1. orthorhombic perovskite O3SrZr (Pnma, #62): PBE density 5.317 g/cc, mean NN distance 2.199 angstrom, length of lattice vector a 5.882 angstrom, length of lattice vector b 8.264 angstrom, c-axis lattice parameter 5.830 angstrom, smallest separation between any zirconium atom and another atom 2.114 angstrom [experimental value: density = 5.46 g/cm³ (orthorhombic-I perovskite, 298 K, theoretical density), a = 5.811, b = 8.196, c = 5.791 Å (diffraction, on the paper's own axes)]
2. CdMnS2 (P3m1, #156), keeping the CdMnSe2 lattice: LDA magnetization M 1.2 μ_B/atom
3. Mg3Sc (Pm-3m): PBEsol elastic constant C44 45.30 GPa, Poisson's ratio from the Hill-averaged bulk and shear moduli 0.330
4. BaHfO6SrTi (Pmm2, #25): HSEsol calculated smallest valence-to-conduction band gap at the same k-point 4.067 eV
5. Al7CoTi4 (Imm2, #44), -4.5% equibiaxial strain in (001): SevenNet-l3i5 (machine-learned potential) strain energy 29.63 meV atom⁻¹, average in-plane stress (tensile positive) -7.820 GPa
6. Al4SSe2Te, free-standing 2D crystal, +3% in-plane biaxial strain: PBE+D3(BJ) (remark: doubtful) ionization potential (IP) 5.6 eV
7. ordered Ge0.125Si0.875 (P3m1, #156): r2SCAN length of lattice vector a 3.855 angstrom, c-axis lattice parameter 12.67 angstrom, density 2.741 g/cc, mean NN distance 2.361 angstrom
8. Nb (Im-3m, #229): PBE average volume per atom 18 Å³ per atom [experimental value: volume = 17.98 Å³/atom (diffraction)]
9. Fe2Ni (I4/mmm, #139), Fmmm symmetry prior to relaxation: r2SCAN formation energy -0.1 eV atom⁻¹
10. WGeSi (I4mm), -2.4% uniaxial strain along [110]: PET-OMat-S (machine-learned potential) average volume per atom 14 Å³ per atom
11. AsTaO4 (Cmmm), on the lattice of SbTaO4: HSE06@PBE calculated smallest valence-to-conduction band gap at the same k-point 2.834 eV
12. Ge3PtSe2Te2 (C2/m, #12): PBEsol formation energy -0.1 eV atom⁻¹